Calculated properties

formula, space group, system, method, remark, theoretical energy band gap [eV], experiment
MoTa4Nb, "P3m1, trigonal", -, PBEsol, -, 0.00, -
Al4PN2Sb, "Pm, monoclinic", -, LDA, -, 0.00, -
Mg2SeTe, "R3m, rhombohedral", -, MN15-L, -, 2.45, -
Mo3Nb3N4, "P4mm, tetragonal", -, HSE06, -, 0.00, -
γ′-Co3Ti, -, -, HSE06, doubtful, 0.00, -
NiPS, "P3m1, trigonal", -, HSE06, -, 0.00, -
Ge3Si11, "R3m, rhombohedral", +2.4% [1-100] uniaxial strain, SOGGA11-X, -, 2.66, -
stannite ZnAg2GeS4, -, -, r2SCAN, -, 1.01, band gap = 2.5 eV (tetragonal)
Ti2Zr4O3, "C2/m, monoclinic", -, r2SCAN, -, 0.00, -
Nb3Ni2, I4/mmm, on the lattice of Nb3Pd2, HSE06, -, 0.00, -
GaAlTi10, "C2/m, monoclinic", -, WC, -, 0.00, -
InZrSc2, "P4/mmm, tetragonal", -2% (001) biaxial strain, HSE06, -, 0.00, -
Ni2CuLa2, "Immm, orthorhombic", -, vdW-DF3-opt1, -, 0.00, -
Al2MnTe4, "I-42m, tetragonal", +2.25% [001]/[110] shear strain, PBEsol, -, 0.61, -
Fr6Se2IBr, P-6m2, -, HSE06, -, 2.10, -
Ti2TaZr, "Fm-3m, cubic", -, PBEsol, -, 0.00, -
WK2OCl5, "I4mm, tetragonal", cell parameters taken from Rb2WOCl5, HSEsol, -, 0.00, -
AuFrSe, "Cmcm, orthorhombic", cell parameters taken from FrAuS, LDA, -, 0.94, -
InCuAuPd, "F222, orthorhombic", -, r2SCAN, -, 0.00, -
ScBa2SbO6, "Fm-3m, cubic", "+2.25% (001) biaxial strain, out-of-plane dimension fixed", r2SCAN, -, 3.77, "unstrained ScBa2SbO6 (Fm-3m): band gap = 4.2 eV (powder, diffuse reflectance)"
Ir4Cu3, R3, at 10 GPa, SCAN+rVV10, -, 0.00, -
Al3GaN4, "Cm, monoclinic", -, PBEsol+D3(BJ), -, 3.59, "Al0.75Ga0.25N (alloy, wurtzite, P63mc): band gap = 5.25 eV (film, 300 K, deep-UV photoluminescence)"
V2CN, P3m1, on the lattice of Ta2CN, PBEsol+DMFT, -, 0.00, -
Bi2Ag2S3Se, "C2, monoclinic", cell parameters taken from Ag2Tl2S3Se, GW (G₀W₀@HSE06), -, 1.08, -